Computed values

Task: estimate the DFT-PBE result for SrMgH4 (Cmc21).
Answer: mean atomic volume 12.6 Å3/atom

Q: What does DFT-r2SCAN give for PbTl2Pd (#64)?
A: The E_f is -0.12 eV per atom.

Q: What does DFT-HSE06 give for BeHF (Cmcm)?
A: The theoretical direct gap E_g^dir is 8.02 eV.

Q: What does G0W0@r2SCAN give for La2SeS2 (#62) (start: r²SCAN)?
A: The smallest direct quasiparticle gap from G0W0 on top of r2SCAN is 1.85 eV and the offset of the smallest direct gap above the band gap in G0W0 starting from r2SCAN is 0.00 eV.

Q: What does DFT-PBE give for ullmannite-type IrSbS?
A: The mean atomic volume is 18.9 Å3/atom.
In the lab, IrSbS (Pca21) shows a volume of 18.23 Å³/atom (diffraction).

Task: estimate the DFT-HSE06 result for K2CsAsO4 (#121).
Answer: theoretical direct gap E_g^dir 5.24 eV, ρ 3.54 g cm⁻³ and decomposition energy (negative if stable) 16 meV/atom

Q: What does DFT-r2SCAN give for Zn3Gd (#221)?
A: The E_f is -0.19 eV per atom.

Q: What does r2SCAN+U give for monoclinic V2CoO6?
A: The mean atomic volume is 11.2 Å3/atom.
Measurements on V2CoO6 (C2) find a volume of 11.12 Å³/atom (diffraction).

Q: What does r2SCAN+rVV10 give for LiH4BO4 (P2)?
A: The E_f is -1.66 eV per atom.
As measured, LiH4BO4 (Pbca) has a formation enthalpy of -1627.5 kJ/mol.

Q: What does r2SCAN+rVV10 give for CoCO3 (#167)?
A: The net magnetic moment μ is 0.00 Bohr magnetons per atom.

Q: What does r2SCAN+rVV10 give for ZnYLiAs2 (#156)?
A: The E_f is -1.07 eV per atom.

Q: What does DFT-r2SCAN give for Co4SiP (P4/mmm)?
A: The ρ is 7.12 g cm⁻³, the decomposition energy (negative if stable) is 138 meV/atom, the cohesive energy is 4.74 eV per atom and the Fermi-level density of states is 0.72 per eV per atom.